GGA-PBE gives MgSiP2 (space group No. 156) an atomic volume of 21.8 Å³ per atom. As measured, MgSiP2 (I-42d) has a volume of 20.65 Å³/atom (diffraction).
r²SCAN gives MnN (space group P63mc) (+2% biaxial strain in the (0001) plane, other dimensions held) a magnetization M of 1.16 μ_B/atom.
LDA gives Ag2AuSn (space group No. 225) an E_f of -0.01 eV per atom.
GGA-PBE gives CdZnO2 (space group R3m) (on the lattice of MgZnO2) an average distance from each atom to its closest neighbor of 1.944 Å and an average distance from the Cd site to its 4 nearest neighbors of 2.093 Å.
HSE06@PBE predicts that W3TeO12 (space group No. 8) (at 5 GPa) has a calculated bandgap of 2.93 eV.
PET-MAD-S 1.6 (machine-learned potential) gives ZrSnHf2Si4O16 (space group No. 71) (-1.2% biaxial strain in the (001) plane) an atomic volume of 9.9 Å³ per atom.
GGA-PBE gives GeSi7 (space group No. 35) (at 4.5 GPa) (remark: without LO-TO splitting) a maximum zone-center phonon frequency (no LO-TO splitting) of 546 cm⁻¹.
GGA-PBEsol predicts that bcc Cr (remark: doubtful) has a DOS within ~0.2 eV of EF of 0.701 states/eV per atom and a mean magnitude of the group velocity on the Fermi surface of 5.249 10⁵ m/s.
LDA gives In2Ga2SeTe3 (space group Fmm2) (-1.5% biaxial strain in the (001) plane) a strain-induced change in total energy of 3.361 meV per atom and a mean in-plane stress (negative in compression) of -1.284 GPa.
GGA-PBEsol predicts that MgHgAl4O8 (space group No. 216) has an electron effective mass m* of 0.29 m₀.
HSE gives Hf2SnGeO8 (space group No. 35) a calculated min. direct gap of 4.292 eV.
SevenNet-0 (machine-learned potential) predicts that Nb2Mo2CN3 (space group No. 10) (+1% uniaxial strain along [010]) has a strain-induced change in total energy of 0.587 meV per atom and a σ_uniaxial (tensile > 0) of 1.751 GPa.